Simulation summary

Mg₄ZnO₅ (magnesium zinc oxide) (I4/mmm) ((001) plane strained biaxially by +2.4%, remaining dimensions unchanged) was studied in DFT-r2SCAN, where its mean nearest-neighbour (NN) spacing equals 2.099 Å, its min. O–1NN distance equals 2.091 Å and its longest O–neighbour distance in the first coordination sphere equals 2.158 Å. InGaAl₄P₂As₄ (Cm) was studied in DFT-PBEsol, where its static εr equals 12.4. HfSn3SSe7 (P3m1) was studied in PET-OMat-S+D3(BJ) (machine-learned potential), where its V/N equals 25.0 Å³/atom. intermetallic CoAg₅ (Cmmm) (same cell size and shape as PtAg₅) was studied in DFT-r2SCAN, where its mean nearest-neighbour (NN) spacing equals 2.837 Å and its mean Co-site bond distance (CN = 12) equals 2.858 Å. AgAlO2 (P63/mmc) (+2.25% uniaxial strain along [1-100], other dimensions held) was studied in DFT-HSE06, where its calculated minimum direct band gap equals 4.098 eV. Within HISS, Ba2CaNbO6 (C2/m) (-3% uniaxial strain along [100]) is found to have a calculated energy band gap of 0.00 eV. Within DFT (LDA), intermetallic Nb₃VAu₃ (P-6m2) (remark: not the ground state) is found to have a magnetic moment per atom of 0.20 μ_B/atom. Within r2SCAN+D3(BJ), Na4H2O2BrCl (Pm) is found to have a conduction-band effective mass of 0.40 m0. Within DFT-r2SCAN, Zn₂AlBiO₆ (zinc aluminum bismuth oxide) (R3) ((11-20) plane strained biaxially by -3%, remaining dimensions unchanged) is found to have a static εr of 13.4. Within DFT-r2SCAN, Pb₂TiHfO₆ (lead titanium hafnium oxide) (P4mm) (remark: doubtful) is found to have a conduction-band effective mass of 0.90 m0. Ca₂SnSe₂S (Imm2) (ε_biax = +1.5% in the (001) plane) was studied in DFT-r2SCAN, where its min. optical phonon freq. at Γ (imag. as negative) equals -45.48 cm-1, its ε∞ (isotropic average) equals 8.680 and its isotropically averaged refractive index n(λ → ∞) equals 2.946. Within M08-HX, aluminum niobate (AlNbO₄) (I-4m2) (ε_biax = +1% in the (001) plane) is found to have a calculated minimum direct band gap of 6.430 eV. Within DFT-HSE06, LaAuSO₂ (P2₁) (ε_biax = -1.2% in the (001) plane) is found to have a cell parameter a of 3.998 Å, a b lattice parameter of 6.762 Å, a c of 7.591 Å, a crystallographic density Dx of 6.601 g cm⁻³, a mean nearest-neighbour (NN) spacing of 2.128 Å and a min. S–1NN distance of 2.313 Å. Within DFT-PBEsol, intermetallic Ta₂WRu₃ (Amm2) is found to have a compression modulus of 278 GPa. Within PBEsol+DMFT, Ba₄Pd₂CuAuP₄ (Imm2) is found to have a highest long-lived on-site d-electron moment in the paramagnetic (PM) phase of 0.015 Bohr magnetons, a max. d-shell μ_inst of 0.635 Bohr magnetons and an effective mass enhancement of 1.008. strontium metavanadate (SrV₂O₆) (C2/m) was studied in r2SCAN+D3(BJ), where its V/N equals 12.9 Å³/atom. Measurements on SrV2O6 (Pnma) find a volume of 12.49 Å³/atom (diffraction).